Crystal & Symmetry & System & Functional & Remark & Result & measured \\
\hline
tetragonal Zr$_{2}$Pt$_{2}$GaSb & I$\bar{4}$2d, #122 & - & PET-OMat-S (machine-learned potential) & - & min. optical phonon freq. at Γ (imag. as negative) 97.52 cm^-1; direction-averaged lattice contribution to the thermal conductivity at room temperature 11.41 W/mK; lattice thermal conductivity perpendicular to the c axis at room temperature 11.79 W/mK; c-axis lattice thermal conductivity at room temperature 10.64 W/mK; average lattice thermal conductivity of the isotopically pure crystal at room temperature 11.65 W/mK & - \\
monoclinic LaAlTe$_{2}$ & Pm, #6 & -2.4% uniaxial deformation along [001] & GW (G0W0@r²SCAN) & - & computed direct gap E$_{g}$,dir 0.809 eV & - \\
ferroelectric LiNbO$_{3}$ & R3c, #161 & - & hybrid DFT (HSE06) & - & computed bandgap energy 5.03 eV & band gap 4.0 eV (approximate value) \\
tetragonal VIr$_{2}$Zn & P4/mmm, #123 & - & hybrid DFT (HSE06) & - & cell volume per atom 13.7 A^3/atom & - \\
monoclinic Cd$_{3}$PBrI$_{2}$ & Pm, #6 & +1.5% uniaxial deformation along [010] & DSH & - & computed direct gap E$_{g}$,dir 2.903 eV & - \\
rhombohedral MgCd$_{2}$Zn$_{2}$O$_{5}$ & R3m, #160 & - & hybrid DFT (HSE06) & - & min. optical phonon freq. at Γ (imag. as negative) 37.72 cm^-1 & - \\
monoclinic TiNbCo$_{2}$NiAl & C2/m, #12 & - & DFT (LDA) & - & near-Fermi-level density of states (DOS, window half-width ≈ 0.4 eV) 0.969 states/eV per atom & - \\
rhombohedral KFeO$_{3}$ & R3, #146 & - & BEEF-vdW & - & net magnetization 0.00 μB per atom & - \\
triclinic Mg$_{6}$S$_{2}$Te$_{3}$Se & P1, #1 & - & SevenNet-l3i5+D3(BJ) (machine-learned potential) & - & formation energy -1.09 eV/atom & - \\
rhombohedral K$_{2}$PbSeSO$_{8}$ & R3m, #160 & - & DFT (r2SCAN) & - & formation energy -1.60 eV/atom & - \\
MoN & P63/mmc & +2.4% biaxial strain in the (11-20) plane & HISS & without LO-TO splitting & highest phonon wavenumber at q = 0 (without LO–TO splitting) 633 cm^-1 & - \\
beta-W-type Nb$_{3}$In & - & +1% (110) biaxial strain & DFT (LDA) & - & cell volume per atom 18.0 A^3/atom & unstrained Nb3In (Pm-3n): volume 18.64 Å³/atom (diffraction) \\